{"formula": "Ba3Bi2", "sg": "P-3m1", "xc": "r²SCAN", "mass per unit volume [g/cm³]": 5.86, "energy above the convex hull of competing phases [meV atom⁻¹]": 19, "atomisation energy per atom [eV per atom]": 3.29}
{"formula": "Sr2VH6", "sg": "P-3m1", "xc": "PBE", "mass per unit volume [g/cm³]": 3.62, "atomisation energy per atom [eV per atom]": 2.85}
{"formula": "MgAl2GeO6", "sg": "R3", "xc": "G0W0@r2SCAN, before the exciton", "calculated fundamental gap from G0W0 without electron–hole interaction [eV]": 7.66}
{"formula": "Na7Ni12Te6O36", "sg": "P2", "xc": "r2SCAN+U", "enthalpy of formation [eV per atom]": -1.36}
{"formula": "AlOF", "sg": "Pmmn", "xc": "r2SCAN+rVV10", "mass per unit volume [g/cm³]": 3.53, "energy above the convex hull of competing phases [meV atom⁻¹]": 73, "atomisation energy per atom [eV per atom]": 6.03}
{"formula": "LuAuAl", "sg": "P-62m", "xc": "r²SCAN", "mass per unit volume [g/cm³]": 11.16, "atomisation energy per atom [eV per atom]": 4.63, "DOS(E_F) [per eV per atom]": 0.48}
{"formula": "IrSi", "sg": "P213", "xc": "r²SCAN", "enthalpy of formation [eV per atom]": -0.60, "observed": "IrSi (Pnma): formation enthalpy = -127.6 kJ/mol, or -0.6612 eV/atom (powder, high-temperature mixing calorimetry)"}
{"formula": "fairfieldite (Ca2Mn(PO4)2·2H2O)", "xc": "r2SCAN+U+rVV10", "enthalpy of formation [eV per atom]": -2.39}
{"formula": "rock-salt SrTe", "case": "gap: own, wavelength: 450, thickness: 500", "xc": "r2SCAN with independent particles and r2SCAN's gap, where absorption reaches 1 per μm", "remark": "by direct transitions alone, 0.74 eV above the indirect gap", "absorption onset (α = 1 μm⁻¹) [eV]": 2.91}
{"formula": "La2Pt2In", "sg": "P4/mbm", "xc": "r²SCAN", "magnetic moment [μB per atom]": 0.00}
{"formula": "La2Mg9Sb8", "sg": "C2", "xc": "r2SCAN+rVV10", "enthalpy of formation [eV per atom]": -0.69}
{"formula": "PdCu4", "sg": "I4/m", "xc": "r²SCAN", "compression modulus [GPa]": 168}
{"formula": "ordered Zr0.5Ti0.5I2", "sg": "Pmn21", "xc": "r2SCAN+rVV10", "mass per unit volume [g/cm³]": 5.68, "atomisation energy per atom [eV per atom]": 3.74}
{"formula": "Sc2NiB6", "sg": "Pmma", "xc": "PBE", "shear modulus [GPa]": 158, "modulus of elasticity [GPa]": 374}
{"formula": "In4Hf3O12", "sg": "R3", "xc": "PBE", "enthalpy of formation [eV per atom]": -2.41}
{"formula": "ScWIr2B2", "sg": "P-62m", "xc": "r²SCAN", "enthalpy of formation [eV per atom]": -0.74}
{"formula": "CsCuF5", "sg": "Immm", "xc": "r²SCAN", "V/N [Å^3/atom]": 16.2}
{"formula": "CdSi4P4Cl2", "sg": "P312", "xc": "r2SCAN+rVV10", "V/N [Å^3/atom]": 22.3}
{"formula": "KNaNbOF5", "sg": "Pna21", "xc": "r²SCAN", "mass per unit volume [g/cm³]": 3.12, "energy above the convex hull of competing phases [meV atom⁻¹]": 4, "atomisation energy per atom [eV per atom]": 4.97}
{"formula": "CeGdSc2O6", "sg": "Pmc21", "xc": "r2SCAN+U", "mass per unit volume [g/cm³]": 6.25, "energy above the convex hull of competing phases [meV atom⁻¹]": 3}
{"formula": "CsBaI3", "sg": "Pnma", "xc": "r2SCAN+rVV10", "energy above the convex hull of competing phases [meV atom⁻¹]": 25}
{"formula": "Mn2ZnP2", "sg": "P-4m2", "xc": "r²SCAN", "magnetic moment [μB per atom]": 0.00}
{"formula": "NiMn2O6", "sg": "P-31m", "xc": "r2SCAN+U", "V/N [Å^3/atom]": 10.9}
{"formula": "Sr2Sm2Zr3F22", "sg": "C2/m", "xc": "PBE0", "enthalpy of formation [eV per atom]": -4.08}
{"formula": "Li2PtO2", "sg": "Immm", "xc": "HSE06", "enthalpy of formation [eV per atom]": -1.42}
{"formula": "YGaF6", "sg": "P-31c", "xc": "PBE", "calculated band gap [eV]": 6.53}
{"formula": "CrMnCoSi", "sg": "F-43m", "xc": "r²SCAN", "magnetic moment [μB per atom]": 0.50}
{"formula": "yavapaiite (KFe(SO4)2)", "xc": "r²SCAN", "magnetic moment [μB per atom]": 0.00}
{"formula": "K2PtTe2", "sg": "Immm", "xc": "r2SCAN+rVV10", "mass per unit volume [g/cm³]": 5.52, "atomisation energy per atom [eV per atom]": 3.53}
{"formula": "SrBiVO5", "sg": "P-1", "xc": "r²SCAN", "mass per unit volume [g/cm³]": 5.60, "energy above the convex hull of competing phases [meV atom⁻¹]": -23, "atomisation energy per atom [eV per atom]": 5.39}
{"formula": "LiCrTcO4", "sg": "Cmc21", "case": "transition: Néel", "xc": "r2SCAN+U fit to orders", "Weiss temperature θ from a fit to spin-configuration energies [K]": -416}
{"formula": "Yb2Be2NiSi2O10", "sg": "P21/c", "xc": "r2SCAN+U", "remark": "the magnetic order is undecided", "magnetic moment [μB per atom]": 0.00}